lithium copper arsenide Li2CuAs (F-43m) / PBEsol / hole mass (harmonic mean over directions): 0.131 m_e / shear modulus (Hill average): 45.44 GPa / Young's modulus (Hill average): 111.8 GPa / elastic constant C11: 97.24 GPa / elastic constant C12: 54.97 GPa
CaIrO3-type MgSiO3 / HSE06+D3(BJ) / calculated band gap: 7.19 eV [lab value: MgSiO3 (enstatite, Pbca): band gap = 8.8 eV (300 K, normal-incidence specular reflectance)]
Hf2InN (R-3m) / MACE-MPA-0 (machine-learned potential) / elastic constant C44: 58.44 GPa / Poisson's ratio (Hill average): 0.300 / longitudinal speed of sound in a polycrystal: 4.331 km/s / transverse speed of sound in a polycrystal: 2.317 km/s / elastic Debye temperature: 301.0 K
CaH4S2Br2 (C2/m) / HSE06 / formation energy: -0.84 eV/atom
magnesium zinc telluride Mg3Zn2Te5 (I-4m2), uniaxial strain ε = +2.25% along [001] / HSE06 / calculated smallest direct gap: 2.594 eV
magnesium cadmium selenide MgCd4Se5 (R3m), biaxially strained by +2.4% in the (0001) plane, cell otherwise fixed / HISS / calculated smallest direct gap: 2.030 eV / energy relative to the unstrained cell: 11.99 meV/atom / mean in-plane stress, positive in tension: 2.716 GPa
PtSSe (C2/m) / rVV10 / calculated band gap: 0.44 eV
hafnium nitride HfN (P-62m) / WC / volume: 12.6 Å³/atom [lab value: HfN (Fm-3m): volume = 11.53 Å³/atom (diffraction)]